NaAlH4 in I41/a
functional: PBEsol+D3(BJ)
lowest Γ-point phonon frequency excluding acoustic modes (imaginary reported as negative): 129.8 cm⁻¹

rhombohedral ZnPbTe2 in R-3m
functional: LDA
average DOS within approximately ±0.2 eV of the Fermi level: 0.220 states/eV per atom
mean Fermi speed: 6.094 10⁵ m/s

cubic perovskite potassium chromium trifluoride, at 8 gigapascals
functional: PBEsol
unit cell dimension a: 4.009 Å
ρ: 3.818 g/cc
average nearest-neighbour interatomic distance: 2.170 Å
distance from fluorine to the closest atom in its first coordination shell: 2.004 Å
maximum first-shell F–neighbour separation r_max: 2.004 Å
ΔV/V0: -8.110 %

tetragonal hafnium silicate in I-4m2, (001) in-plane biaxial strain of +0.75%
functional: RPBE
energy relative to the unstrained structure: 1.169 meV/atom
average in-plane stress (σxx + σyy)/2 (tensile > 0): 2.031 GPa

hexagonal Ni12Gd2P7 in P-6
functional: PBE+U
calculated k-mesh bandgap (can be wider than the actual bandgap, values under 0.1 eV given as 0): 0.00 eV

trigonal NbSi3C2Ge2 in P3m1, keeping the PbSi3C2Ge2 lattice
functional: rev-vdW-DF2
average DOS within approximately ±0.4 eV of the Fermi level: 0.433 states/eV per atom

rhombohedral PbSnCe2O6 in R3
functional: MACE-MPA-0+D3(BJ) (machine-learned potential)
E_f: -2.61 eV/atom

rhombohedral B5AlN6 in R3
functional: HSEsol
calculated bandgap: 6.44 eV

tetragonal SnTi2PbO6 in P4/mmm
functional: PBE
volume per atom: 12.4 Å³/atom

PrCo6Cu3Cd2 in P63/mmc
functional: PBE
unit cell dimension a: 4.947 Å
lattice parameter c: 16.45 Å

Sb2SeTe2, two-dimensional (2D) nanosheet
functional: PBE
lowest Γ-point phonon frequency excluding acoustic modes (imaginary reported as negative): 50.08 cm⁻¹

monoclinic Nb2TaAsO10 in Pm
functional: PBEsol
calculated bandgap: 0.22 eV

monoclinic Al3BiO6 in Cm
functional: MACE-MPA-0 (machine-learned potential)
lowest Γ-point phonon frequency excluding acoustic modes (imaginary reported as negative): 67.65 cm⁻¹

ScGaO3 in C2/c
functional: PBEsol
ρ: 4.328 g/cc
average nearest-neighbour interatomic distance: 1.866 Å
unit cell dimension a: 9.634 Å
b: 5.968 Å
lattice parameter c: 9.716 Å
conventional unit cell angle β: 116.6 deg

orthorhombic tantalum trialuminide in Imm2
functional: r2SCAN
calculated bandgap: 0.00 eV
experimental value: TaAl3 (I4/mmm): band gap = 0 eV (metallic, no gap)

trigonal indium oxide in P3121, (11-20) in-plane biaxial strain of -1%
functional: r2SCAN
remark: doubtful
directionally averaged hole effective mass (harmonic mean): 1.973 m₀

InAsSTe2, sheet
functional: PET-OMAD-S (machine-learned potential)
remark: without LO-TO splitting
maximum zone-center phonon frequency (no LO-TO splitting): 236 cm⁻¹

Al2B4N3P3 in P3m1
functional: rev-vdW-DF2
E_f: 0.00 eV/atom

W2SSe3 in C2/m
functional: PBE+D3(BJ)
volume per atom: 19.2 Å³/atom

trigonal ordered Mg0.5Zn0.5O in P3m1
functional: GW (G0W0@PBE)
calculated lowest direct band-gap energy E_dir: 3.563 eV
experimental value: Mg0.5Zn0.5O (alloy, P63mc): band gap = 4.5 eV (film)

tetragonal MnCsSb in P4/nmm
functional: PBEsol
volume per atom: 31.5 Å³/atom

rock-salt TaC in Fm-3m, at 5 GPa
functional: PBE
volume per atom: 11.0 Å³/atom
experimental value: TaC (Fm-3m) at ambient pressure: volume = 11.04 Å³/atom (diffraction)

L12 TiNi3 in Pm-3m
functional: PBEsol
ρ: 8.257 g/cc
average nearest-neighbour interatomic distance: 2.516 Å
unit cell dimension a: 3.558 Å
mean distance between the titanium site and the 12 closest atoms: 2.516 Å

2H-indium arsenide
functional: PBEsol
GH: 25.79 GPa
polycrystalline Young's modulus (Hill): 66.96 GPa
single-crystal elastic constant C11: 92.60 GPa
single-crystal elastic constant C12: 41.54 GPa
single-crystal elastic constant C13: 30.45 GPa
single-crystal elastic constant C33: 108.1 GPa
experimental value: InAs (F-43m): shear modulus = 28 GPa, Young's modulus = 74 GPa